DFT results

trigonal HfSSe (P3m1)
functional: PBE
calculated bandgap energy: 0.53 eV

ZnO
functional: GW (G0W0 from PBE)
calculated bandgap energy: 2.08 eV
lab value: band gap 3.4 eV (wurtzite, 300 K)

orthorhombic Ni3Pt2Fe3 (Pmmm)
functional: PBE
magnetization M: 1.43 μ_B/atom

wurtzite CdS (P6_3mc)
functional: PBEsol
cell volume per atom: 24.8 Å^3/atom
lab value: volume 25.12 Å³/atom (diffraction)

4H-Ag (P63/mmc), started as P63/mmc
functional: LDA
S-wave velocity of the polycrystalline material: 1.873 km/s
elastic Debye temperature θ_D: 247.9 K
lab value: Ag (Fm-3m): transverse speed of sound 1.61 km/s (isotropic); Ag (phase not stated): Debye temperature 225 K (bulk value, not surface)

hexagonal CuCo (P-6m2)
functional: WC
magnetization M: 0.77 μ_B/atom

cubic NiCo2Ta3B (Fd-3m)
functional: PBE
highest spin moment of any atom: 0.000 Bohr magnetons

MnP-type FeP (Pnma)
functional: PBE
magnetization M: 0.00 μ_B/atom

Ag4AsBr (R-3m)
functional: MS2
calculated bandgap energy: 0.00 eV

trigonal ZnCd3Se4 (P3m1), shear strain of +4.5% between the [11-20] and [1-100] directions
functional: GLLB-SC
electron effective mass m*: 0.10 m_0

rhombohedral Al3Co4Si (R3), (0001) biaxial strain, ε = +0.8%
functional: PBEsol
near-Fermi-level density of states (DOS, window half-width ≈ 0.2 eV): 0.843 states/eV per atom
highest spin moment of any atom: 0.001 Bohr magnetons

trigonal TiZrS4 (P-3m1)
functional: PBE+D3(BJ)
cell volume per atom: 19.9 Å^3/atom